With TPSS, we obtain for Y3Rh2ZnIn3 (P-62m) a calculated energy gap of 0.0 eV. With HISS, we obtain for ScMnGe (Pnma) (remark: not the ground state) a calculated energy gap of 0.0 eV. Calculations on indium monoselenide (I4/mmm, #139) ((110) in-plane biaxial strain of -2%) with r2SCAN meta-GGA yield a calculated energy gap of 0.0 eV. In the lab, unstrained InSe (phase not stated) shows a band gap of 1.23 eV (single crystal, 298 K, indirect). With B3PW91, we obtain for MgTe (F-43m) (at 4.5 GPa) a calculated energy gap of 3.8 eV. When MgTe (F-43m) at ambient pressure is measured, the band gap is 3.67 eV (2 K). Calculations on GaAlSSe2 (Cc, #9) with rSCAN yield a calculated energy gap of 2.2 eV. With HSE06 hybrid DFT, we obtain for SrHOF (P6_3mc, #186) a calculated energy gap of 6.5 eV. Calculations on Na2LiRhH6 (P-3m1) with HSE06 hybrid DFT yield a calculated energy gap of 4.0 eV. With DFT (PBEsol), we obtain for Ag2MgGeTe4 (P1, #1) a calculated energy gap of 0.0 eV.